Simulation summary

Q: What does PBEsol give for orthorhombic W₂C (space group Pbcn, orthorhombic) (-0.8% uniaxial strain along [001])?
A: The maximum distance from C to its first-shell neighbors is 2.112 Å and the mean ε_trans is 0.245 %.

Q: What does Stillinger-Weber (force field) give for HgZnSTe (space group R3m)?
A: The cell volume per atom is 26.0 Å^3/atom.

Q: What does PBEsol give for wurtzite InN?
A: The lowest ω_opt(Γ) (< 0 if imaginary) is 78.84 cm^-1.

Task: estimate the r²SCAN result for trigonal SrAl₂Si₂ (space group P3̄m1, trigonal) (at 1 GPa).
Answer: cell volume per atom 22.3 Å^3/atom

Q: What does PBEsol give for monoclinic In₃Cu₅O₄ (space group Pm, monoclinic) (at 6 GPa)?
A: The electronic DOS in a window of about ±0.4 eV centered on the Fermi energy is 0.205 states/eV per atom.

Task: estimate the PET-OMat-S (machine-learned potential) result for rhombohedral ordered RuGe₀.₂₅Si₀.₇₅ (space group R3, rhombohedral) (+0.5% biaxial strain in the (0001) plane).
Answer: strain energy 0.816 meV/atom and average in-plane normal stress (+ tensile, − compressive) 1.898 GPa

Q: What does PBE give for CoCd2Ga2 (space group I41/amd)?
A: The magnetization M is 0.00 μB per atom.

Task: estimate the PET-OMat-S (machine-learned potential) result for rhombohedral ZnGeN₂ (space group R3m, rhombohedral).
Answer: polycrystalline shear modulus in the Voigt-Reuss-Hill approximation 78.48 GPa, Young's modulus (Voigt–Reuss–Hill average) 198.8 GPa, c11 265.9 GPa, c12 94.71 GPa, c13 66.41 GPa and c33 288.9 GPa

Task: estimate the RPBE result for tetragonal TiAl (space group P4/mmm, tetragonal) (on the lattice of MnAl).
Answer: electronic DOS in a window of about ±0.2 eV centered on the Fermi energy 0.793 states/eV per atom and ⟨v_F⟩ 4.033 10⁵ m/s

Task: estimate the PBE result for InAlN2 (space group P3m1).
Answer: calculated E_g^dir 0.965 eV
In experiments on Al0.5In0.5N (alloy, wurtzite, P63mc), the optical gap is 2.56 eV (film, sputtered on sapphire, degenerate n-type 10^20-10^21 cm-3, Burstein-Moss shifted).

Q: What does PBEsol give for cubic CeO (space group Fm3̄m, cubic) (-1.5% biaxial strain in the (111) plane)?
A: The calculated band-gap energy is 0.00 eV.

Q: What does PET-OMAD-S (machine-learned potential) give for In (space group I4/mmm) (remark: doubtful)?
A: The cell volume per atom is 25.6 Å^3/atom.
Experimentally, it has a volume of 26.02 Å³/atom (diffraction).

Task: estimate the PBE result for rhombohedral ordered Sc₀.₅In₀.₅N (space group R3̄m, rhombohedral) (+0.5% biaxial strain in the (0001) plane).
Answer: cell volume per atom 12.4 Å^3/atom

Q: What does HSE06@PBE give for tetragonal ordered Ge₂.₅Si₀.₅N₄ (space group I4̄, tetragonal) (-4.5% biaxial strain in the (100) plane)?
A: The calculated band-gap energy is 3.83 eV.

Q: What does LDA give for RuPt (space group R-3m)?
A: The cell volume per atom is 13.9 Å^3/atom.

Q: What does PBEsol give for Ga2Al2GeO8 (space group Cm) (-1% uniaxial strain along [001])?
A: The strain energy is 0.854 meV/atom and the longitudinal stress in uniaxial tension (+) or compression (−) is -2.417 GPa.

Q: What does AM05 give for tetragonal Pb₄As (space group I4/mmm, tetragonal)?
A: The cell volume per atom is 28.7 Å^3/atom.

Task: estimate the MACE-MPA-0 (machine-learned potential) result for cubic KCu₃MnS₄ (space group P4̄3m, cubic) (-0.75% biaxial strain in the (001) plane).
Answer: cell volume per atom 21.1 Å^3/atom

Task: estimate the HSE06@PBE result for an atomically thin sheet of PtPdSe₂S₂ (+0.5% uniaxial strain along a shortest lattice vector) (remark: doubtful).
Answer: EA 4.26 eV

Task: estimate the PBEsol result for cubic Ba2BiTaO6 (space group Fm-3m).
Answer: electron effective mass m* 0.69 m₀

Q: What does SevenNet-l3i5 (machine-learned potential) give for cubic NbO₂ (space group Pa3̄, cubic) (on the lattice of RuO2)?
A: The c11 is 412.6 GPa, the c12 is 405.0 GPa and the c44 is -2.18 GPa.

Q: What does PBE give for trigonal ordered Cd₀.₅Zn₀.₅O (space group P3m1, trigonal)?
A: The formation energy from the elements is -1.16 eV/atom.

Task: estimate the PBEsol result for ScAg4 (space group I4/m).
Answer: lattice constant a 6.524 Å, c 4.035 Å, crystal density 9.212 g/cm³, mean nearest-neighbour distance 2.881 Å, smallest first-neighbour distance of scandium 2.888 Å and maximum distance from Sc to its first-shell neighbors 2.919 Å
In experiments on it, a = 6.574, c = 4.069 Å (MoNi4 type (D1a), powder).

Q: What does PBEsol give for rhombohedral ZrTi₂MoN₄ (space group R3m, rhombohedral)?
A: The electronic DOS in a window of about ±0.2 eV centered on the Fermi energy is 0.470 states/eV per atom.

Q: What does SevenNet-l3i5 (machine-learned potential) give for orthorhombic Ti₄CN₃ (space group Cmmm, orthorhombic) (+1% biaxial strain in the (100) plane, other dimensions held)?
A: The strain energy is 3.916 meV/atom and the average in-plane normal stress (+ tensile, − compressive) is 6.315 GPa.

Task: estimate the HSE06@PBE result for hexagonal ordered In₀.₅Ga₀.₅S₀.₅Se₀.₅ (space group P6̄m2, hexagonal) (-3% uniaxial strain along [0001], other dimensions held).
Answer: calculated band-gap energy 1.17 eV

Task: estimate the r²SCAN result for hexagonal Zr₃WN₄ (space group P6̄m2, hexagonal).
Answer: formation energy from the elements -1.43 eV/atom

Q: What does PBEsol give for orthorhombic Mo₃ReSe₈ (space group Pmm2, orthorhombic)?
A: The electronic DOS in a window of about ±0.4 eV centered on the Fermi energy is 0.251 states/eV per atom.

Q: What does PBE+U give for orthorhombic RbHgCrF₆ (space group Imma, orthorhombic)?
A: The magnetization M is 0.00 μB per atom.

Q: What does PBEsol+D3(BJ) give for AuAg3In2 (space group P-6m2) (+3.6% biaxial strain in the (0001) plane, other dimensions held)?
A: The electronic DOS in a window of about ±0.2 eV centered on the Fermi energy is 0.239 states/eV per atom.

Task: estimate the PBEsol+D3 result for Cs2PbO3 (space group Cmc21).
Answer: cell volume per atom 21.5 Å^3/atom

Q: What does PBE give for rhombohedral CuCdSn₂O₆ (space group R3, rhombohedral)?
A: The formation energy from the elements is -1.23 eV/atom.